SevenNet-0 (machine-learned potential) run on ScAlGa6O12 in P1 finished: enthalpy of formation = -2.20 eV atom⁻¹
PBEsol run on stannite CuZn2GaS4 finished: a-axis length = 5.336 angstrom, unit cell dimension c = 10.62 angstrom [measured: a = 5.363, c = 10.587 Å (299 K, diffraction)]
SCAN run on RbKBrI in P4/mmm, neutral iodine monovacancy (VI), 32-site supercell finished: total spin moment per cell = 1 μ_B, largest on-site spin moment = 0.010 μ_B
PBEsol run on PdZnAl4 (11-20) in R-3m, 8.3 Å thick layer finished: work function = 4.47 eV
LDA run on InAlB2P4 in R3m, neutral aluminum monovacancy (VAl), pure-element reservoirs, 32-atom supercell (remark: doubtful: it includes the strain energy of another functional's geometry) finished: formation energy = 2.76 eV
PBE run on HfZr3O8 in Amm2, tantalum substitutional on zirconium (TaZr) (site 1 of 2), 1-in-6 replacement finished: a-axis length = 3.621 angstrom, unit cell dimension b = 7.220 angstrom, unit cell dimension c = 10.47 angstrom, avg. dopant–NN distance (4 neighbors) = 2.004 angstrom, relative variation of the volume per atom = -0.672 %
PBEsol run on LiGdSe2 in R-3m finished: net magnetization = 1.75 μB per atom
HSE06@PBE run on InAlPSb (11-20) in R3m, 6.5 Å thick layer finished: computed energy band gap = 0.99 eV
LDA run on rock-salt InSe in Fm-3m, (110) surface, 8.4 Å film finished: DOS within ~0.2 eV of E_F = 0.211 states/eV per atom
PBE+D3(BJ) run on Sn2Ge2S4Te3Se, isolated sheet (remark: doubtful: it includes the strain energy of another functional's geometry) finished: E_mix (reference: SnGeS2Se2 and SnGeS2Te2 sheets of the same type) = 2.474 meV per atom
PBE+D3(BJ) run on arsenolamprite (As), neutral lattice vacancy (VAs), 24-site supercell finished: DOS within ~0.4 eV of E_F = 0.221 states/eV per atom
PBEsol run on Ga2AlPAs2 (010) in Cm, 7.9 Å thick layer finished: ionisation energy = 5.24 eV
revPBE run on HfZrN2 in P4/mmm, tungsten substitutional on zirconium (WZr), -0.8% biaxial strain in the (001) plane, 1/8 doping (remark: doubtful) finished: DOS within ~0.4 eV of E_F = 0.302 states/eV per atom
PBE+D3(BJ) run on Bi3SbTe6 in Cm, Br substituting for Te (site 3 of 6), 1 in 18 finished: energy of substitution = -0.44 eV
PBEsol run on Al3PAs2 in Imm2, neutral aluminum monovacancy (VAl) (next to 3 As and 1 P), pure-element reservoirs, 54-atom supercell (remark: doubtful) finished: formation energy = 4.13 eV
PBE run on W finished: DOS within ~0.4 eV of E_F = 0.458 states/eV per atom
WC run on L12 AgAu3 in Pm-3m finished: cell volume per atom = 17.2 Å3/atom
rev-vdW-DF2 run on Sn2SeTe in C2/m, sheet, 1 layer finished: conduction-band effective mass = 0.09 m0
PET-OMat-S (machine-learned potential) run on Ge (001) in P43212, 3.6 Å film with H-terminated surfaces finished: E_surf with the bulk solid and H2 molecules as reference states = 0.236 J/m²
PBEsol run on TiAl2 in Cmmm, (010) surface, 6.1 Å film (remark: doubtful: the k-mesh, or the interpolation on it, may be too coarse) finished: DOS within ~0.2 eV of E_F = 0.426 states/eV per atom
rev-vdW-DF2 run on α-PtO2 in P-3m1, isolated sheet, 4 monolayers finished: reciprocal of the direction-averaged inverse hole effective mass = 1.911 m0
PBEsol run on Ca2NCl in P-3m1, (11-20) surface, 7.2 Å film finished: ionisation energy = 2.13 eV
MS2 run on ferrite (Fe), substitutional lithium (LiFe), 12.5% Li doping (remark: doubtful: the average over energy may be far from the value at the Fermi level itself, and can even change the other way) finished: DOS within ~0.4 eV of E_F = 0.695 states/eV per atom, spin polarisation near the Fermi level = 19.92 %
PBEsol run on Al2AsSb (11-20) in R3m, 8.5 Å thick layer finished: EA = 4.22 eV
MACE-MPA-0 (machine-learned potential) run on rock-salt EuO, neutral interstitial hydrogen atom (H_i), in the oxygen-rich limit, using a cell of 32 atoms finished: formation energy = 0.48 eV
TPSS run on Mg2PCl (11-20) in P3m1, 11.9 Å thick layer (remark: doubtful: it includes the strain energy of another functional's geometry) finished: specific surface energy = 0.61 J/m²
PBEsol run on In3AlGa2P3As3 (10-10) in P31m, 12.3 Å thick layer (remark: doubtful: it includes the strain energy of another functional's geometry) finished: specific surface energy = 0.46 J/m²
r2SCAN run on beta-Sn (110), 10.5 Å thick layer finished: DOS within ~0.2 eV of E_F = 0.505 states/eV per atom
HSE06@PBE run on MgCdZn4O6 in P3m1 finished: computed widest DOS gap near the Fermi level E_F = 2.156 eV, computed energy of the lowest unoccupied state relative to the highest occupied state = 2.156 eV
PBEsol run on Mo4TeSeS6, isolated sheet (remark: doubtful) finished: ionisation energy = 5.39 eV
PBE run on ZrBrCl in P4/nmm finished: a-axis length = 4.633 angstrom, unit cell dimension c = 6.428 angstrom
revPBE run on Mo (110), 13.4 Å thick layer (remark: doubtful: it includes the strain energy of another functional's geometry) finished: specific surface energy = 2.74 J/m² [measured: Mo (bcc, Im-3m): mean surface energy = 2.2 J/m²]